First-principles data

Q: What does r2SCAN give for Ba2RuO3(BO3) (P63mc)?
A: The magnetic moment is 0.00 μB per atom.

Task: estimate the rev-vdW-DF2 result for bismuth oxysulphide (Bi$_2$O$_2$S) (Pnnm, No. 58).
Answer: volume per atom 17.9 Å^3/atom

Q: What does r2SCAN give for lithium strontium vanadate (LiSrVO$_4$) (Pna2$_1$, No. 33)?
A: The magnetic moment is 0.00 μB per atom.

Task: estimate the r2SCAN+rVV10 result for lanthanum gold arsenide (La$_3$Au$_3$As$_4$) (P-3m1, No. 164).
Answer: ρ 8.31 g cm⁻³, crystal binding energy relative to isolated atoms 4.70 eV atom⁻¹ and total density of states (TDOS) at E$_F$ 0.194 per eV per atom

Q: What does PBE give for the Mn-Fe-Be compound Mn$_2$FeBe$_3$ (R-3m, No. 166)?
A: The magnetic moment is 0.00 μB per atom.

Q: What does r2SCAN give for CrPSe$_3$ (Cmc2$_1$, No. 36)?
A: The volume per atom is 23.2 Å^3/atom.

Q: What does HSE06 give for strontium iron hydride (Sr$_2$FeH$_6$) (Fm-3m, No. 225)?
A: The calculated E$_{gap}$ is 3.73 eV.

Task: estimate the r2SCAN result for Hf$_2$GeO$_2$ (P-3m1, No. 164).
Answer: B$_0$ 179 GPa

Q: What does PBE give for the Sc-Hf-Fe-Ga compound Sc$_3$Hf$_3$FeGa$_2$ (P-62m, No. 189)?
A: The elastic shear modulus is 47 GPa and the E is 119 GPa.

Q: What does r2SCAN give for hafnium tungsten boride (HfW$_2$B$_6$) (P6$_3$/mmc, No. 194)?
A: The heat of formation is -0.56 eV atom⁻¹.

Task: estimate the DD-r2SCANH with spin-orbit coupling result for RbInH2 (I41/amd).
Answer: calculated E$_{gap}$ 1.33 eV

Task: estimate the r2SCAN result for zirconium copper phosphide (ZrCu$_2$P$_2$) (P-3m1, No. 164).
Answer: elastic shear modulus 69 GPa and E 177 GPa

Task: estimate the r2SCAN result for U$_5$Si$_3$C (P6$_3$/mcm, No. 193) (spin polarization neglected).
Answer: ρ 12.89 g cm⁻³, crystal binding energy relative to isolated atoms 5.65 eV atom⁻¹ and total density of states (TDOS) at E$_F$ 1.62 per eV per atom

Task: estimate the r2SCAN+U result for niobium vanadium fluoride (NbVF$_6$) (P1, No. 1).
Answer: calculated E$_{gap}$ 0.68 eV

Task: estimate the r2SCAN+rVV10 result for IrSbP (P21/c).
Answer: ρ 10.32 g cm⁻³, formation energy ΔE$_{cp}$ relative to the most competing phases -12 meV/atom and crystal binding energy relative to isolated atoms 5.29 eV atom⁻¹

Q: What does r2SCAN+U give for Fe5O8 (C2/m)?
A: The ρ is 4.78 g cm⁻³ and the formation energy ΔE$_{cp}$ relative to the most competing phases is 92 meV/atom.

Task: estimate the r2SCAN+U result for Ni2FeTaO6 (R3).
Answer: highest magnetic moment on any atom 3.94 μ_B, magnetisation μ$_{0M}$ 0.00 T and energetic preference for ferromagnetism over the lowest-lying alternative ordering -31 meV per magnetic atom

Experimentally, CsYCdSe3 (orthorhombic, Cmcm) has a density of 5.114 g/cm³ (153 K, calculated from X-ray cell).
Q: What does r2SCAN give for CsYCdSe3 (R3m)?
A: The ρ is 5.03 g cm⁻³ and the formation energy ΔE$_{cp}$ relative to the most competing phases is 26 meV/atom.

Q: What does r2SCAN give for the Os-Zr-Sn compound Os$_2$ZrSn (Fm-3m, No. 225)?
A: The heat of formation is -0.28 eV atom⁻¹.

Q: What does r2SCAN give for manganese iron selenide (Mn$_5$Fe$_2$Se$_8$) (P-42m, No. 111)?
A: The magnetic moment is 1.00 μB per atom.

Q: What does PBE give for CrTa3O6 (P6322)?
A: The ρ is 9.91 g cm⁻³, the formation energy ΔE$_{cp}$ relative to the most competing phases is 207 meV/atom and the crystal binding energy relative to isolated atoms is 6.92 eV atom⁻¹.

Q: What does r2SCAN give for V$_3$Ge$_2$Si$_4$ (I4/mmm, No. 139)?
A: The elastic shear modulus is 131 GPa and the E is 312 GPa.

Q: What does r2SCAN give for manganese iron cobalt silicide (Mn$_4$FeCo$_7$Si$_4$) (Amm2, No. 38)?
A: The magnetic moment is 1.19 μB per atom.

Task: estimate the r2SCAN result for Li2Ba5CaN2 (Amm2).
Answer: magnetic moment 0.00 μB per atom

Q: What does r2SCAN give for Re3Ni3B2P (P-62m)?
A: The calculated E$_{gap}$ is 0.00 eV.

Q: What does RPBE against the same mixture give for Si$_7$B$_6$O$_{23}$ (Ima2, No. 46) (compare: mixture)?
A: The RPBE reaction energy for formation from the competing phases is -1 meV/atom.

Task: estimate the HSE06 result for Lu$_3$O$_4$I (P4/mmm, No. 123).
Answer: volume per atom 17.3 Å^3/atom

Experiment gives Na4FeO3 (Cc) a volume of 14.99 Å³/atom (diffraction).
Task: estimate the r2SCAN result for Na4FeO3 (C2/m).
Answer: volume per atom 17.3 Å^3/atom

Q: What does HSE06 give for the Rh-Pd-Hg-Tl compound Rh$_3$PdHg$_4$Tl$_2$ (I4/mcm, No. 140)?
A: The calculated E$_{gap}$ is 0.00 eV.

Q: What does r2SCAN+rVV10 give for sodium titanium vanadium selenide (NaTi$_2$VSe$_4$) (P-3m1, No. 164)?
A: The magnetic moment is 0.00 μB per atom.

Task: estimate the PBE result for lanthanum monoxide (LaO) (P-3m1, No. 164).
Answer: volume per atom 23.9 Å^3/atom

Q: What does r2SCAN give for RuOF$_3$ (P4$_2$/mnm, No. 136)?
A: The highest magnetic moment on any atom is 1.19 μ_B, the magnetisation μ$_{0M}$ is 0.00 T and the energetic preference for ferromagnetism over the lowest-lying alternative ordering is -235 meV per magnetic atom.